First-principles data

BaSrTa2O6 in #123
functional: DFT (r2SCAN)
phonon-limited resistivity at 300 K: 9.9 μΩ cm

In3Ga3AlSb7 in #160
functional: SevenNet-l3i5 (machine-learned potential)
bulk modulus: 32 GPa

Ag2Tl2S3Se in #5
functional: PET-MAD-S 1.6 (machine-learned potential)
shear modulus (Hill average): 11.62 GPa
Young's modulus (Hill average): 32.35 GPa
Poisson's ratio (Hill average): 0.392
longitudinal speed of sound in a polycrystal: 3.232 km/s
transverse speed of sound in a polycrystal: 1.360 km/s
elastic Debye temperature: 153.7 K

Mg2NiN2 in #12, -1.5% biaxial strain in the (001) plane
functional: DFT (PBEsol)
volume: 11.5 Å³ per atom

In2NP in #160
functional: PET-OMAD-S (machine-learned potential)
volume: 20.2 Å³ per atom

BaHfSb2O8 in #12
functional: DFT (PBEsol)
remark: without LO-TO splitting
highest zone-center phonon: 833 cm⁻¹

AgS2 in #205
functional: DFT (LDA)
volume: 18.3 Å³ per atom

LaOH in #166
functional: MS0
formation energy: -2.43 eV per atom

dipotassium sulfide in #62
functional: DFT (r2SCAN)
calculated band gap: 2.90 eV

CaCu4Cd in #216
functional: rSCAN
remark: doubtful: it includes the strain energy of another functional's geometry
formation energy: -0.13 eV per atom

Cs6Au4BrCl in #139
functional: PET-MAD-S 1.6 (machine-learned potential)
bulk modulus: 13 GPa

ε-indium(II) selenide, at 4 GPa
functional: HSE06+D3(BJ)
calculated band gap: 1.31 eV
experiment: InSe (P-6m2) at ambient pressure: band gap = 1.31 eV (4 K, near-band-edge photoluminescence peak)